Simulation summary

| formula | space group | system | experiment | method | remark | result |
|---|---|---|---|---|---|---|
| monoclinic ZrTaNb4N6 | C2/m | -1% equibiaxial strain in (100) | - | r2SCAN meta-GGA | - | DOS near EF (about ±0.4 eV) 0.301 states/eV per atom; strain energy per atom 3.452 meV atom⁻¹; direction-averaged in-plane stress σip (positive for tension) -4.799 GPa |
| Föppl-structure LiO | - | -0.5% strain applied along the [11-20] axis | unstrained LiO (P63/mmc): optical gap 3.0 eV (powder, 295 K, UV/Vis diffuse reflectance) | HSE06@PBE | - | computed Eg 4.41 eV |
| CrTiCN | R3m | +2% biaxial strain in the (0001) plane, other dimensions held | - | PET-OMat-S (machine-learned potential) | not the ground state | strain energy per atom 14.27 meV atom⁻¹; direction-averaged in-plane stress σip (positive for tension) 12.10 GPa |
| YScInN3 | I4mm | -2% biaxial strain in the (100) plane | - | r2SCAN meta-GGA | without LO-TO splitting | ω_max(Γ) 628 cm^-1 |
| tetragonal CaSnO2 | P4mm | - | - | DFT (PBEsol) | - | computed Eg 1.48 eV |
| CuAu-type In0.5Ga0.5As | - | under 1.5 GPa pressure | - | PET-MAD-S 1.6 (machine-learned potential) | - | lowest zone-center optical phonon frequency (negative if imaginary) 63.97 cm^-1 |
| TaVMo2Se8 | - | two-dimensional (2D) nanosheet | - | DFT-LDA | - | net magnetization 0.00 μB/atom |
| chalcopyrite MgSiN2 | I-42d | -1.2% equibiaxial strain in (001) | - | r2SCAN meta-GGA | - | εzz (z normal to the (001) plane) 1.794 % |
| orthorhombic LiC | Immm | - | volume 11.99 Å³/atom (diffraction) | DFT (PBEsol) | - | V/N 11.4 Å³ per atom |
| tetragonal VWN2Se2 | P4/mmm | -3% equibiaxial strain in (001) | - | DFT (PBE) | doubtful: the average over energy may be far from the value at the Fermi level itself, and can even change the other way | DOS near EF (about ±0.2 eV) 0.656 states/eV per atom; spin polarisation near the Fermi level 13.38 % |
| YCo4C | P6/mmm | - | - | DFT (PBE) | - | largest single-site spin moment (m_max) 1.640 Bohr magnetons |
| Ag2InNbO5 | P4mm | - | - | r2SCAN meta-GGA | - | computed lowest direct band-gap energy E_dir 0.481 eV |
| Pb5GeSi2 | Cm | - | - | DFT (PBEsol) | - | DOS near EF (about ±0.2 eV) 0.182 states/eV per atom |
| zinc-blende AlN | - | -1% equibiaxial strain in (111) | AlN (F-43m): smallest direct gap 5.93 eV (film, spectroscopic ellipsometry) | r2SCAN meta-GGA | - | computed lowest direct band-gap energy E_dir 4.952 eV |
| trigonal ordered Ge1.5Si1.5C | P3m1 | - | - | MS2 | - | DOS near EF (about ±0.2 eV) 0.258 states/eV per atom |
| cubic RuSe2 | - | - | - | PBE+D3(BJ) | - | computed lowest direct band-gap energy E_dir 0.607 eV |